Simulation summary

Ba2ZrVS6 (space group P-3m1) (+1.5% biaxial strain in the (11-20) plane, other dimensions held) was studied in PBE, where its mean distance to the nearest neighbour equals 2.615 Å, its shortest distance from S to its first shell of neighbours equals 2.413 Å and its longest distance from S to its first shell of neighbours equals 2.556 Å.
orthorhombic ordered Si0.5Ge0.5 (space group Pmma) (pressure: 6 GPa) was studied in SevenNet-l3i5 (machine-learned potential), where its lowest optical phonon at the zone centre (negative if imaginary) equals 101.6 cm⁻¹.
GaAlS3 (space group R-3c) was studied in MACE-MPA-0 (machine-learned potential), where its elastic constant C44 equals 21.97 GPa.
monoclinic Mn2CrO4 (space group C2/c) was studied in vdW-DF-cx, where its largest spin moment on one atom equals 4.258 μB.
rhombohedral TiSi4C5 (space group R3m) (pressure: 4 GPa) was studied in GFN1-xTB (tight binding), where its mean electron effective mass equals 2.20 electron masses.
Within PBEsol+D3, tetragonal MgSnO2 (space group P4mm) (pressure: 2 GPa) is found to have a mean electron effective mass of 0.56 electron masses.
Within PBE, a 2D slab of BiSbIBr5 (in-plane strain: +2.25%, biaxial) (remark: doubtful) is found to have an ionization potential of 6.86 eV.
Within MACE-MPA-0 (machine-learned potential), monoclinic MgCd2MnS4 (space group Pm) is found to have a volume of 24.4 Å³ per atom.
Within PBEsol, 3R-calcium disilicide (space group R-3m) (-1.2% biaxial strain parallel to (0001)) is found to have a strain normal to the (0001) plane of 0.486 %.
Within PET-OMat-S (machine-learned potential), In4PAsSb2 (space group I-4) is found to have a shear modulus (Hill average) of 22.88 GPa, a Young's modulus (Hill average) of 58.37 GPa, an elastic constant C11 of 63.61 GPa, an elastic constant C12 of 33.42 GPa, an elastic constant C13 of 33.63 GPa and an elastic constant C33 of 61.51 GPa.
CdMgPt4 (space group P-6) was studied in LAK, where its density of states within about 0.2 eV of the Fermi level equals 0.437 states/eV per atom.
Within LDA, orthorhombic GaAlNP (space group Pmm2) (-1% biaxial strain parallel to (001)) is found to have a calculated band gap of 0.00 eV.
Within LDA, hexagonal ordered W0.5Mo0.5NCl (space group P-6m2) (pressure: 5 GPa) is found to have a calculated band gap of 0.00 eV.
monoclinic Cd3AlGaSnO8 (space group Cm) (-2% biaxial strain parallel to (010)) was studied in PBE, where its mean electron effective mass equals 0.19 electron masses.
wurtzite aluminum antimonide (-0.5% biaxial strain parallel to (11-20)) was studied in AM05, where its hole mass (harmonic mean over directions) equals 0.222 m_e, its energy relative to the unstrained cell equals 0.508 meV/atom and its mean in-plane stress, positive in tension equals -0.555 GPa. As measured, unstrained AlSb (F-43m) has a hole mass of 0.4 m_e.
trigonal Nb5MoC3N3 (space group P3m1) (+1.5% biaxial strain parallel to (0001)) was studied in SevenNet-l3i5 (machine-learned potential), where its energy relative to the unstrained cell equals 6.663 meV/atom and its mean in-plane stress, positive in tension equals 6.518 GPa.
orthorhombic Zr2TiSiO8 (space group Cmmm) (-2% axial strain in the [100] direction) was studied in MACE-MPA-0 (machine-learned potential), where its volume equals 11.1 Å³ per atom.
A 2D slab of ordered PbS0.5Se0.5 was studied in rev-vdW-DF2 (remark: doubtful: the k-points may have missed a band edge, or a crossing of bands), where its ionization potential equals 4.64 eV.
A 2D slab of TaMoS4 was studied in PBE, where its formation energy equals -0.95 eV per atom.
Within PBEsol, trigonal Ga3AlN3P (space group P3m1) is found to have a density of states within about 0.2 eV of the Fermi level of 0.060 states/eV per atom.
Within PBEsol, NaCrMn3O8 (space group P-1) is found to have a density of 3.845 g/cm³, a mean distance to the nearest neighbour of 1.945 Å, a lattice constant a of 5.627 Å, a lattice constant b of 5.637 Å, a lattice constant c of 6.586 Å and a mean distance from the Na site to its 6 nearest neighbours of 2.485 Å.
Within PBE, monoclinic BiSbSe3 (space group Cc) (+1% biaxial strain parallel to (100)) is found to have a longest distance from Sb to its first shell of neighbours of 2.745 Å and a strain normal to the (100) plane of -0.892 %.
Within SevenNet-0 (machine-learned potential), tetragonal Sr2FeTaO6 (space group P4/mmm) (-0.8% axial strain in the [100] direction) is found to have a volume of 13.0 Å³ per atom. In experiments on unstrained Sr2FeTaO6 (P21/c), the volume is 12.57 Å³/atom (diffraction).
monoclinic tungsten diphosphide (-1.6% axial strain in the [010] direction) was studied in PBEsol, where its volume equals 14.3 Å³ per atom. Experimentally, unstrained WP2 (C2/m) has a volume of 14.60 Å³/atom (diffraction).
Within rev-vdW-DF2, monoclinic ordered SnS0.25Se0.75 (space group Pm) (pressure: 2 GPa) is found to have a lattice constant a of 4.313 Å, a lattice constant b of 4.124 Å, a lattice constant c of 11.34 Å, a density of 6.123 g/cm³ and a mean distance to the nearest neighbour of 2.725 Å.
LiNbO3-type zinc metastannate (-2% axial strain in the [11-20] direction) was studied in rigid-ion Morse (force field), where its energy relative to the unstrained cell equals 3.490 meV/atom and its uniaxial stress, positive in tension equals -4.949 GPa.
AsAlNSb (space group P3m1) was studied in LDA (remark: doubtful), where its mean Fermi velocity equals 5.665 10⁵ m/s.
Within PBE, trigonal GaAl2PAs2 (space group P3m1) (-0.75% axial strain in the [0001] direction) is found to have a mean electron effective mass of 0.09 electron masses.
orthorhombic TiNiSi (space group Pnma) (-1.5% uniaxial strain along [010]) was studied in MACE-MPA-0 (machine-learned potential), where its volume equals 13.2 Å³ per atom. In the lab, unstrained TiNiSi (Pnma) shows a volume of 13.19 Å³/atom (diffraction).
trigonal ordered In0.5Ga0.5P (space group P3m1) ((0001) biaxial strain, ε_∥ = +2.4%, ε_⊥ = 0) was studied in PET-MAD-S 1.6 (machine-learned potential), where its lowest optical phonon at the zone centre (negative if imaginary) equals 68.96 cm⁻¹.
rhombohedral IrCu6Al (space group R-3m) ((0001) biaxial strain, ε_∥ = -3%, ε_⊥ = 0) was studied in r2SCAN, where its mean distance to the nearest neighbour equals 2.423 Å, its shortest distance from Ir to its first shell of neighbours equals 2.474 Å and its longest distance from Ir to its first shell of neighbours equals 2.828 Å.
trigonal ordered Al0.5In0.5N (space group P3m1) was studied in PBE, where its calculated band gap equals 0.89 eV. Experimentally, Al0.5In0.5N (alloy, wurtzite, P63mc) has an optical gap of 2.56 eV (film, sputtered on sapphire, degenerate n-type 10^20-10^21 cm-3, Burstein-Moss shifted).